First-principles data

| formula | theory | result | measured |
|---|---|---|---|
| cubic gallium antimonide | HSE06+D3 | highest zone-center phonon frequency with LO-TO splitting 247 cm⁻¹; zone-centre longitudinal optic mode frequency 247 cm⁻¹ | zone-centre LO phonon 243 cm⁻¹ (zincblende) |
| cubic Laves phase Ir2Gd | HSEsol | average volume per atom 17.5 Å³ per atom | volume 17.93 Å³/atom (diffraction) |